titanium dioxide-II (space group Pbcn, no. 60), ε_biax = -0.5% in the (010) plane by DFT (PBEsol) => longest Ti bond length in the first coordination shell 2.086 Å, out-of-plane strain normal to (010) 0.527 %
beta-strontium disilicide by r2SCAN meta-GGA => atomic volume 22.8 Å³/atom; vs observed: volume = 22.63 Å³/atom (diffraction)
Zr3Sn3N8 (space group R-3m) by PET-OMat-S (machine-learned potential) => formation enthalpy -0.63 eV per atom
ZnSiCl6 (space group P3, no. 143) by AM05 (remark: doubtful: it includes the strain energy of another functional's geometry) => total-energy difference E − E(ordered R-3) 13.80 meV atom⁻¹